Experiment gives MnCo2Ge (Fm-3m) an ordered moment of 3.25 μB (for Mn, XMCD). MVS predicts that MnCo2Ge in Fm-3m has a N(E) within ~0.4 eV of EF of 0.502 states/eV per atom, a near-EF spin polarization of 4.57 % and a maximum site-projected spin moment of 3.306 μB.
DFT-PBEsol predicts that FeAu4 in I4/mmm has a polycrystalline shear wave velocity of 1.443 km/s and a θD from elastic constants of 193.1 K.
DFT-PBEsol gives a (110) slab of SnPtO4 in I4_1md (9.3 Å thick layer) a surface energy of 1.59 J/m^2.
SCAN gives the point defect Ru_{Ir} in RbIrTe2 in R-3m (substituted fraction x = 1/7) (remark: doubtful: the moment doesn't fit the electron count, so bands are partly filled on this k-mesh) a total spin magnetic moment of the cell of 0.778 μB and a maximum site-projected spin moment of 0.494 μB.
DFT-HSE06 predicts that a (110) slab of TiNi4Al5 in P4/mmm (8.1 Å thick layer) has a N(E) within ~0.2 eV of EF of 0.375 states/eV per atom.
DFT (LDA) predicts that the neutral point defect V_{Pd} (next to 12 Pd) in RuPd7 in Fm-3m (32-atom supercell, Ru-rich conditions) (remark: doubtful: it includes the strain energy of another functional's geometry) has a defect formation energy of 1.74 eV.
r2SCAN+SOC gives the neutral point defect La_{In} in LaPd9In2 in P4/mmm (vs. pure elements, 24 atoms/cell) (remark: doubtful: it includes the strain energy of another functional's geometry) a defect formation energy of -1.53 eV.
vdW-DF-C09 predicts that the point defect Ni_{In} in In (indium) in I4/mmm (substituted fraction x = 1/32) has a N(E) within ~0.4 eV of EF of 0.452 states/eV per atom.
PBE0-1/3 gives YHBrI in P-6m2 a theoretical widest gap in the density of states around EF of 5.220 eV and a theoretical HOMO-LUMO gap of 5.220 eV.
DFT-r2SCAN predicts that the point defect Zn_{Pd} (next to 2 In and 10 Pd) in Pd5In in R32 (substituted fraction x = 1/20) (remark: doubtful) has a N(E) within ~0.4 eV of EF of 0.620 states/eV per atom.
PET-OMat-S (machine-learned potential) predicts that ZrWAg in P4/nmm has an atomic volume of 19.0 Å³ per atom.
RPA@r2SCAN predicts that CuSnO2 in P4mm (remark: doubtful: the cell and its end members may not have kept one structure) has a mixing energy relative to SnO and CuO in the P4/nmm structure of 49.99 meV per atom.
DFT-HSE06 gives the point defect Au_{Ge} (4-fold site) in monoclinic CaGe2O5 (substituted fraction x = 1/8) (remark: doubtful: two programs disagree under PBEsol) an average distance from the impurity site to the 4 nearest atoms of 1.962 Å.
DFT-r2SCAN predicts that B4P2AsSb in Cm has a heat of formation of -0.11 eV atom⁻¹.
DFT-r2SCAN predicts that a (110) slab of VNi2Ga in P4/mmm (3.7 Å thick layer) has a surface energy of 1.97 J/m^2.
DFT-r2SCAN predicts that a (001) slab of YbNi4P2 in P4_2/mnm (3.5 Å thick layer) (remark: doubtful) has a N(E) within ~0.2 eV of EF of 1.725 states/eV per atom.